| Crystal | Symmetry | System | Functional | Remark | Result | experiment |
|---|---|---|---|---|---|---|
| Ni6AgAu | No. 123 | FM | optB86b-vdW | - | theoretical band gap E_g 0.00 eV | - |
| Rh2Al3 | No. 164 | - | LDA | doubtful: it includes the strain energy of another functional's geometry | E_form -0.80 eV atom⁻¹ | - |
| MnOBr | No. 59 | - | BEEF-vdW | - | net magnetization 1.33 μB/atom | - |
| ZnN6 | No. 5 | - | vdW-DF2 | - | m_h* (harmonic average over directions) 1.728 mₑ; optical transition energy (median) 5.652 eV | - |
| IrRh6Cd | P4/mmm | on the lattice of IrRh6Zn | r2SCAN | - | bulk modulus K 312 GPa | - |
| Mn2SnSe4 | I-42m | - | r2SCAN | - | average volume per atom 27.5 Å³ per atom | - |
| RuCo7 | No. 47 | - | BLYP | - | density of states N(E) averaged over approximately E_F ± 0.2 eV 1.341 states/eV per atom; spin polarization near the Fermi level -49.06 %; maximum atom-resolved spin moment 1.721 μ_B | - |
| RuPd5 | No. 12 | - | MACE-MPA-0 (machine-learned potential) | - | bulk modulus K 164 GPa | - |
| Fe2MnPdNi4 | No. 123 | - | PBEsol | - | average volume per atom 11.4 Å³ per atom | - |
| AcAuTeO6 | No. 149 | - | r2SCAN | doubtful: a missing or small moment may come from starting with too little spin, or none | density of states N(E) averaged over approximately E_F ± 0.2 eV 0.865 states/eV per atom | - |
| Ti3Ge2SiN8 | No. 160 | - | SevenNet-0 (machine-learned potential) | - | E_form -0.86 eV atom⁻¹ | - |
| hexagonal close-packed tungsten | - | - | PET-OMat-S (machine-learned potential) | - | total energy with respect to the Pm-3n structure 391.4 meV/atom | - |
| TiRh4Al5 | P4/mmm | - | r2SCAN | - | average volume per atom 13.8 Å³ per atom | - |
| Ag2Pt2Ga | Immm | on the lattice of Mg2Pt2Ga | r2SCAN | - | density of states N(E) averaged over approximately E_F ± 0.2 eV 0.235 states/eV per atom | - |
| Pb4STe3 | No. 166 | 12% unlike-species pairs, R3m ordering | PET-OMat-S (machine-learned potential) | - | energy relative to the R-3m ordering 0.752 meV/atom | - |
| TiCo2As2 | No. 164 | [1-100] axis strained by +1.5%, remaining dimensions unchanged | PBEsol+DMFT | - | maximum dynamically screened moment of a d shell in the paramagnetic state 0.186 μ_B; highest instantaneous on-site magnetic moment of the d electrons 1.619 μ_B; quasiparticle mass renormalization 1.350 | - |
| carbon ditelluride | No. 136 | external pressure of 2 GPa | rev-vdW-DF2 | - | average volume per atom 29.5 Å³ per atom | - |
| cobalt disilicide | No. 191 | - | PBEsol | - | density of states N(E) averaged over approximately E_F ± 0.2 eV 0.963 states/eV per atom; mean Fermi speed 3.681 10⁵ m/s; total energy with respect to the I4/mcm structure 702.5 meV/atom | - |
| NbW6Mo | P4/mmm | - | mBEEF | - | density of states N(E) averaged over approximately E_F ± 0.2 eV 0.383 states/eV per atom | - |
| Li2MnCl4 | I-42m | - | LDA | doubtful | m_h* (harmonic average over directions) 2.116 mₑ | - |
| VTi2Si3C6 | P3m1 | at 6 GPa | r2SCAN | - | cell length a 3.136 Å; unit-cell parameter c 15.69 Å; density 3.765 g/cm^3; nearest-neighbor distance averaged over all atoms 1.904 Å; shortest Si–X distance (X in the first shell) 1.867 Å; maximum distance from Si to its first-shell neighbors 1.903 Å | - |
| Ba2MgF6 | I4/mmm | +2.25% shear strain between [001] and [100] | HSE06 | - | theoretical E_g^dir 9.121 eV; strain energy E_s 0.829 meV/atom; shearing stress 0.770 GPa | - |
| PbSbSe2I | No. 12 | - | TASK | - | theoretical E_g^dir 1.696 eV | - |
| germanium carbide | No. 156 | external pressure of 20 GPa | GFN1-xTB (tight binding) | - | average volume per atom 11.2 Å³ per atom | - |
| iron disilicide | No. 191 | - | r2SCAN | - | density 4.768 g/cm^3; nearest-neighbor distance averaged over all atoms 2.460 Å; cell length a 4.280 Å; unit-cell parameter c 2.460 Å; minimum distance from Fe to any other atom 2.460 Å | FeSi2 (β, Cmce): density = 4.93 g/cm³ (300 K) |
| strontia | No. 194 | -2% isotropic strain within the (11-20) plane | PBEsol | - | average volume per atom 16.2 Å³ per atom | unstrained SrO (Fm-3m): volume = 14.99 Å³/atom (diffraction) |
| YGaPbSi | No. 123 | - | r2SCAN+SOC | - | density of states N(E) averaged over approximately E_F ± 0.2 eV 0.437 states/eV per atom | - |
| Ru2PtAl3 | Cmmm | - | r2SCAN | - | E_form -0.95 eV atom⁻¹ | - |
| MoWO6 | No. 99 | -2% isotropic strain within the (001) plane | PBEsol | without LO-TO splitting | ω_max(Γ) 1071 cm⁻¹ | - |
| ScAlPAs | Cm | - | PBEsol+SOC | doubtful: the gap is so narrow that the bands may be crossed or inverted | theoretical E_g^dir 0.115 eV | - |
| U2RuGa8 | No. 123 | [001] axis strained by +2.4%, remaining dimensions unchanged | mBEEF | not the ground state; doubtful | net magnetization 0.43 μB/atom | - |
| CdMn2SSe2 | No. 44 | - | PBEsol+SOC | not the ground state | net magnetization 1.67 μB/atom | - |